{"formula": "Cs2PbGeBr6", "sg": "P4/mmm", "xc": "LDA", "calculated E_gap [eV]": 1.00}
{"formula": "GeSi₂O₆", "sg": "C222, #21", "case": "+3.6% biaxial strain in the (100) plane", "xc": "PBE0@PBE", "calculated E_gap [eV]": 6.84}
{"formula": "antifluorite Na₂S", "xc": "GW (G₀W₀@PBE)", "calculated E_gap [eV]": 4.17}
{"formula": "WZrS₄", "sg": "P6̄m2, #187", "xc": "GFN1-xTB (tight binding)", "remark": "doubtful: it relaxed to a cell whose proportions differ from the given one's by over 8%", "calculated E_gap [eV]": 0.00}
{"formula": "SnSSe", "case": "sheet, +3% biaxial strain in its plane", "xc": "PBE+SOC", "calculated E_gap [eV]": 1.00}
{"formula": "ordered Mg₀.₂₅Zn₀.₇₅O", "sg": "P3m1, #156", "case": "+1% biaxial strain in the (0001) plane", "expt.": "Mg0.25Zn0.75O (alloy, P63mc): band gap = 3.83 eV (film, optical absorption)", "xc": "PBEsol", "calculated E_gap [eV]": 1.11}
{"formula": "mackinawite (FeS)", "sg": "P4/nmm", "case": "on the lattice of FeSe", "expt.": "unstrained FeS (hexagonal troilite, P-62c): band gap = 0.04 eV", "xc": "r²SCAN+rVV10", "remark": "doubtful", "calculated E_gap [eV]": 0.00}
{"formula": "ordered GeS₀.₁₂₅Se₀.₈₇₅", "sg": "Cm, #8", "case": "-2.25% uniaxial strain along [010], other dimensions held", "xc": "GLLB-SC", "calculated E_gap [eV]": 1.10}
{"formula": "Bi2S3", "sg": "C2/m", "expt.": "Bi2S3 (phase not stated): band gap = 1.3 eV (direct, approximate)", "xc": "HSE03", "calculated E_gap [eV]": 1.54}
{"formula": "wurtzite ZnS", "sg": "P63mc", "case": "-0.75% biaxial strain in the (10-10) plane", "expt.": "unstrained ZnS (2H, P63mc): band gap = 3.91 eV (2 K, gap at Gamma)", "xc": "PBEsol+D3", "calculated E_gap [eV]": 2.30}
{"formula": "Ba₂SnTiO₆", "sg": "Amm2, #38", "case": "+1.5% uniaxial strain along [001]", "xc": "HSE06+D3(BJ)", "calculated E_gap [eV]": 3.88}
{"formula": "Hf₂N₂IBr", "case": "2D sheet", "xc": "HSE06@PBE", "calculated E_gap [eV]": 1.98}
{"formula": "LiGaS2", "sg": "P-3m1", "case": "+3% biaxial strain in the (0001) plane, other dimensions held", "expt.": "unstrained LiGaS2 (orthorhombic Pna21): band gap = 4.15 eV (single crystal, optical absorption)", "xc": "HSE06", "calculated E_gap [eV]": 2.41}
{"formula": "orthorhombic FeS₂", "xc": "GW (G₀W₀@PBE)", "calculated E_gap [eV]": 0.88}
{"formula": "Sr₂TiMnO₆", "sg": "P4/mmm, #123", "case": "+1.6% biaxial strain in the (001) plane", "xc": "HSE06", "remark": "not the ground state", "calculated E_gap [eV]": 0.00}
{"formula": "anatase TiO₂", "case": "-1% uniaxial strain along [001]", "expt.": "unstrained TiO2 (I41/amd): optical gap = 3.2 eV (the edge, not the first allowed direct transition, at room temperature, by optical absorption)", "xc": "GW (G₀W₀@PBE)", "calculated E_gap [eV]": 3.57}